First-principles data

GeTiO4 [Cc, no. 9]; SevenNet-0 (machine-learned potential); mean atomic volume: 22 A^3/atom
ZrTaMo2 [Fm-3m]; SCAN; mean atomic volume: 17 A^3/atom
MgSbO2F [P21/m, no. 11], +1% uniaxial strain along [001]; vdW-DF; mean atomic volume: 15 A^3/atom
rhombohedral MoS2, +3% uniaxial strain along [0001]; r2SCAN+rVV10; mean atomic volume: 19 A^3/atom [expt.: unstrained MoS2 (R3m): volume = 17.73 Å³/atom (diffraction)]
YPt3P [P4mm, no. 99], -1% biaxial strain in the (001) plane; DFT-r2SCAN; mean atomic volume: 17 A^3/atom
YIrCoSi2 [I-4m2, no. 119]; PET-OMat-S (machine-learned potential); mean atomic volume: 16 A^3/atom
RhPd3 [I4/mmm, no. 139]; vdW-DF2; mean atomic volume: 17 A^3/atom
NaMg2InSe4 [I-42m, no. 121]; vdW-DF3-opt2; mean atomic volume: 28 A^3/atom
α-Ga4GeO8; MACE-MPA-0 (machine-learned potential); mean atomic volume: 11 A^3/atom [expt.: volume = 10.84 Å³/atom (diffraction)]
CaGeTe2 [C2/m, no. 12]; rev-vdW-DF2; mean atomic volume: 30 A^3/atom
GaAl4P2As3 [I-4m2, no. 119], +0.75% uniaxial strain along [110]; rev-vdW-DF2; mean atomic volume: 22 A^3/atom
FeB2 [P6/mmm]; PET-OMat-S (machine-learned potential); mean atomic volume: 7 A^3/atom [expt.: volume = 8.12 Å³/atom (diffraction)]
GaAl2N3 [P4/nmm, no. 129], +1.2% biaxial strain in the (110) plane; PET-OMat-S+D3(BJ) (machine-learned potential); mean atomic volume: 9 A^3/atom
AuCa [Cmcm, no. 63]; DFT-PBEsol; mean atomic volume: 27 A^3/atom
InGaSe2 [Pmn21]; DFT-PBEsol; mean atomic volume: 24 A^3/atom
Sn3GeSi6 [R3m]; GFN1-xTB (tight binding); mean atomic volume: 25 A^3/atom
CsScMnCl6 [P312]; r2SCAN+rVV10; mean atomic volume: 31 A^3/atom
HgZn2Se3 [Imm2, no. 44]; DFT-r2SCAN; mean atomic volume: 25 A^3/atom
Cs2ZrBr5I [I4mm, no. 107], -0.8% biaxial strain in the (100) plane; DFT-PBEsol; mean atomic volume: 36 A^3/atom
In3GaPAs3 [R3m, no. 160]; MS1; mean atomic volume: 27 A^3/atom
Ga4BP4Sb [R3m, no. 160]; HSE12s; mean atomic volume: 20 A^3/atom
Ba4SnSiS8 [Pm, no. 6]; r2SCAN+SOC; mean atomic volume: 29 A^3/atom
RbAlC2O6 [R-3, no. 148]; SevenNet-0 (machine-learned potential); mean atomic volume: 13 A^3/atom
PtCu [P63/mmc]; EAM (force field); mean atomic volume: 13 A^3/atom